Computed values

LaH2F (P6/mmm), +1.6% uniaxial strain along [11-20] | PBEsol | atomic volume: 17.3 Å^3/atom
Bi$_2$O$_2$Te (R3m, No. 160) | TASK | computed bandgap energy: 0.88 eV
PdSe (P6$_3$/mmc, No. 194) | LDA | DOS near E$_F$ (about ±0.2 eV): 0.480 states/eV per atom | average electron speed at the Fermi level: 4.768 10⁵ m/s
Pd3Li (Pm-3m) | PET-OMAD-S (machine-learned potential) | Voigt–Reuss–Hill shear modulus: 53.33 GPa | Hill Young's modulus E$_H$: 142.6 GPa | second-order elastic constant C$_{11}$: 180.9 GPa | second-order elastic constant C$_{12}$: 127.5 GPa | second-order elastic constant C$_{44}$: 84.58 GPa | Voigt-Reuss-Hill Poisson ratio ν$_{VRH}$: 0.337
NiAg$_2$F$_5$ (C2/c, No. 15) | r2SCAN | net magnetic moment μ: 0.00 μB/atom
GaAlAs2 (P4/mmm) | PET-OMat-S (machine-learned potential) | Voigt–Reuss–Hill shear modulus: 32.47 GPa | Hill Young's modulus E$_H$: 85.24 GPa | second-order elastic constant C$_{11}$: 117.1 GPa | second-order elastic constant C$_{12}$: 76.24 GPa | second-order elastic constant C$_{13}$: 34.37 GPa | second-order elastic constant C$_{33}$: 157.4 GPa
CuGaBTe4 (I-4), -3% uniaxial strain along [001], other dimensions held | PBE | mean NN distance: 2.381 angstrom | min. Te–1NN distance: 2.289 angstrom | longest Te bond length in the first coordination shell: 2.652 angstrom
InSc$_4$N$_5$ (C2/m, No. 12), -0.8% isotropic strain within the (001) plane | PBE | unit-cell parameter a: 10.58 angstrom | b: 3.204 angstrom | c-axis lattice parameter: 7.891 angstrom | density: 5.172 g/cm3 | mean NN distance: 2.227 angstrom | min. N–1NN distance: 2.209 angstrom
IrRhO$_4$ (Cmmm, No. 65) | MACE-MPA-0 (machine-learned potential) | E$_f$: -0.95 eV atom⁻¹
wurtzite BeTe (P6$_3$mc, No. 186), -0.75% [11-20] uniaxial strain | PBE+SOC | atomic volume: 22.5 Å^3/atom
CrCoS$_2$Br$_2$, isolated sheet | PBEsol | E$_f$: -0.64 eV atom⁻¹
RbPdIn (F-43m), at 1.5 GPa | PBEsol | DOS near E$_F$ (about ±0.2 eV): 0.518 states/eV per atom | average electron speed at the Fermi level: 4.506 10⁵ m/s
CdS (P6$_3$mc, No. 186) | r2SCAN (remark: without LO-TO splitting) | highest optical phonon frequency at Γ: 297 cm⁻¹; vs lab value: CdS (F-43m): highest zone-centre phonon 246 cm⁻¹ (film, 4.1 nm, 100 K, in situ resonant Raman)
SnZrS$_4$ (P3m1, No. 156) | HSE06 | computed bandgap energy: 1.70 eV
Zn$_4$Nb$_3$Ta$_3$ (Amm2, No. 38) | MACE-MPA-0 (machine-learned potential) | bulk elastic modulus: 160 GPa
GeSi$_2$N$_4$ (R3m, No. 160), at 16 GPa | r2SCAN | m$_e$*: 0.36 mₑ
HfZrBa$_2$O$_6$ (Fm-3m, No. 225) | PBE | atomic volume: 15.0 Å^3/atom
ScAu2 (Fd-3m) | PBE | atomic volume: 19.8 Å^3/atom
Co$_2$Sc$_3$Si$_3$ (Cmcm, No. 63) | PBE | atomic volume: 15.7 Å^3/atom
Zr$_2$HfSiO$_8$ (Amm2, No. 38) | LAK | m$_e$*: 0.89 mₑ
PtCoNiSi₆ (I4mm), at a pressure of 6 GPa | LDA | computed bandgap energy: 0.00 eV
NaLi2CuO2 (I4mm) | GW (G₀W₀@PBE) | computed minimum direct band gap: 4.428 eV
anti-La2O3-type Mg$_3$Sb$_2$, -1% isotropic strain within the (10-10) plane | PW91 (remark: without LO-TO splitting) | highest optical phonon frequency at Γ: 250 cm⁻¹
CdHgSe$_2$ (P3m1, No. 156), at the lattice parameters of HgMgSe$_2$ | r2SCAN | computed minimum direct band gap: 0.176 eV